First-principles data

GeSiO4 [P21212], at 8 GPa / DFT (LDA) / calculated smallest direct gap: 3.065 eV
BiTaO4 [P-1], at 5 GPa / HSE06@PBE / calculated smallest direct gap: 4.249 eV; vs measured: BiTaO4 (P-1) at ambient pressure: band gap 2.77 eV (powder, UV-visible diffuse reflectance)
GeSnO4 [F-43m] / DFT-PBEsol / calculated smallest direct gap: 1.949 eV
Ba3HfTi2O9 [Cmm2] / DFT-PBE / calculated smallest direct gap: 2.510 eV
SnGe2SiO8 [P2/m], +1% biaxial strain in the (001) plane, other dimensions held / HSE06@PBE / calculated smallest direct gap: 3.314 eV
InAlN2 [Cm], +1.6% biaxial strain in the (001) plane / PBE+D3 / calculated smallest direct gap: 1.117 eV; vs measured: Al0.5In0.5N (alloy, wurtzite, P63mc): optical gap 2.56 eV (film, sputtered on sapphire, degenerate n-type 10^20-10^21 cm-3, Burstein-Moss shifted)
ZrGeO4 [I-4m2] / DFT-r2SCAN / calculated smallest direct gap: 3.947 eV
B3 AlAs, +1.6% biaxial strain in the (110) plane, other dimensions held / PBE0@PBE / calculated smallest direct gap: 3.094 eV; vs measured: unstrained AlAs (zinc blende, F-43m): smallest direct gap 3.03 eV (300 K)
WMo3S8 [Pmm2] / GW (G₀W₀@PBE) / calculated smallest direct gap: 2.012 eV
HgZnS2 [P3m1] / B3LYP / calculated smallest direct gap: 1.679 eV
fluorite-type PbF2 / GW (G₀W₀@PBE) / calculated smallest direct gap: 6.554 eV; vs measured: band gap 5.0 eV (CaF2 type, approximate)
In2Al5BN8 [P3m1], at 1.5 GPa / HSE06@PBE / calculated smallest direct gap: 2.086 eV
cubic PbTiO3, started as Pm-3m / DFT-PBE / calculated smallest direct gap: 1.649 eV
CdZn2Te3 [Cm], Cm order with 50% unlike pairs / HSE06@PBE / calculated smallest direct gap: 1.644 eV
GaN [P63/mmc], at 3 GPa / DFT-PBE (remark: doubtful: the pseudopotential, basis or grid may have caused an error) / calculated smallest direct gap: 1.756 eV; vs measured: GaN (P63mc) at ambient pressure: band gap 3.4 eV (bulk)
GeSi4C5 [P3m1] / HSE06@PBE / calculated smallest direct gap: 4.093 eV